First-principles data

Crystal, Symmetry, Theory, Volume per atom [A^3/atom], observed
Ag₂Nb₃TeSe₆, #38, r²SCAN, 22, -
IrTeI, #11, r²SCAN+rVV10, 28, -
Sb₃AsS₆, #36, r²SCAN+rVV10, 27, -
intermetallic ScCoIn, #63, r²SCAN, 18, -
C11H14N4O2, P1, r²SCAN+rVV10, 9, -
La₂CBr₂, #166, r²SCAN+rVV10, 28, -
Sc2Au2Sn, P4/mbm, r²SCAN, 20, -
intermetallic Au₂Bi, #139, r²SCAN, 22, Au2Bi (Fd-3m): volume = 20.87 Å³/atom (diffraction)
intermetallic Cu₃Au₄Al, #139, r²SCAN, 15, -
intermetallic V₆CrNi, #65, r²SCAN, 13, -
CaGd₂Po₄, #10, r²SCAN+rVV10, 37, -
intermetallic YbAu₃Ga₇, #167, r²SCAN, 18, volume = 18.17 Å³/atom (diffraction)
Nb5ZnSn3, P63/mcm, r²SCAN, 19, -
intermetallic ZrTiSn, #129, r²SCAN, 21, -
Cs₃Cd₂F₇ (cesium cadmium fluoride), #139, r²SCAN, 20, -
α-CdP₂O₆, -, r²SCAN, 13, volume = 12.86 Å³/atom (diffraction)
intermetallic Y₂ZnIn, #225, r²SCAN, 25, -
LaNi₆As₄ (lanthanum nickel arsenide), #187, r²SCAN, 14, -
AgCuSnSe₄ (silver copper tin selenide), #74, r²SCAN, 23, -
CuC₂O₄·3H₂O, #54, r²SCAN+U+rVV10, 10, "volume = 10.57 Å³/atom (294 K, diffraction)"
Cs₂TcBr₆ (cesium technetium bromide), #225, r²SCAN+rVV10, 33, -
intermetallic Zr₃Cu₄Sn₄, #121, r²SCAN, 21, -
Ag₂Cu₂Cl₇ (silver copper chloride), #12, r²SCAN+rVV10, 24, -
YIn₂SnSe₄ (yttrium indium tin selenide), #10, r²SCAN+rVV10, 27, -